{"formula": "SrPdZn", "sg": "P-6m2", "xc": "MS2", "remark": "doubtful: the cell isn't fully relaxed", "theoretical band gap [eV]": 0.00}
{"formula": "monoclinic ordered AlSI0.5Br0.5", "sg": "#8", "case": "+1.2% shear strain between [010] and [100]", "xc": "DSH", "theoretical band gap [eV]": 4.04}
{"formula": "Pt2Co3", "sg": "R-3m", "xc": "LDA (VWN)", "theoretical band gap [eV]": 0.00}
{"formula": "tetragonal KTaN2", "sg": "#122", "xc": "HSE06", "theoretical band gap [eV]": 3.68, "experiment": "KTaN2 (Pbca): band gap = 2.5 eV (powder, diffuse reflectance)"}